| formula | space group | system | method | volume per atom [Å³ per atom] | experiment |
|---|---|---|---|---|---|
| PtCuGaAl | F-43m, cubic | - | r2SCAN | 14 | - |
| SnPt₃Te₈ | C2/m, monoclinic | - | r²SCAN+D3(BJ) | 26 | - |
| C8H16N2O8S2 | P-1 | at 1.5 GPa | HSE06+D3 | 9 | C8H16N2O8S2 (P-1) at ambient pressure: volume = 9.32 Å³/atom (295 K, diffraction) |
| K₅AgO₂Te | P4/mmm, tetragonal | - | AM05 | 30 | - |
| SrPt₂O₆ | P-31m, trigonal | - | TM | 14 | - |
| Ti6RhPd | Pm-3 | - | r2SCAN | 16 | - |
| Y₂Ni₃SnGe₄ | P-4m2, tetragonal | - | MACE-MPA-0 (machine-learned potential) | 18 | - |
| NiPtBi₃ | P2₁/m, monoclinic | - | r²SCAN+rVV10 | 23 | - |
| Fe₂PtPd₄Ni₅ | Pm, monoclinic | +0.75% biaxial strain in the (001) plane | MACE-MPA-0 (machine-learned potential) | 13 | - |
| BaSr2O3 | C2/m | - | r²SCAN+D4 | 18 | - |
| As4GeS8 | F-43m | - | vdW-DF3-opt2 | 22 | - |
| GeSi₂ | P-3m1, trigonal | -1.2% biaxial strain in the (0001) plane | HSE06 | 20 | - |